Calculated properties

cubic CsK2Sb, (110) facet by r2SCAN+rVV10 => semi-local DFT ionization potential (IP) 3.02 eV, EA (semi-local DFT) 1.26 eV [lab value: CsK2Sb (Fm-3m): ionisation energy 1.9 eV (film, photoemission threshold); CsK2Sb (Fm-3m): electron affinity 1.1 eV]
tetragonal CdZnMn2Te4 (P-42m, #111) by HSE => theoretical E_gap 2.5 eV
rhombohedral MgNiScTaO6 (R3, #146) by r2SCAN+U => crystallographic density D_x 6.16 g/cm3, decomposition energy (negative if stable) 28 meV/atom
rhombohedral ordered MgSe0.2S0.8 (R-3m, #166) by HSE06+D3 => magnetic moment per atom 0.0 Bohr magnetons per atom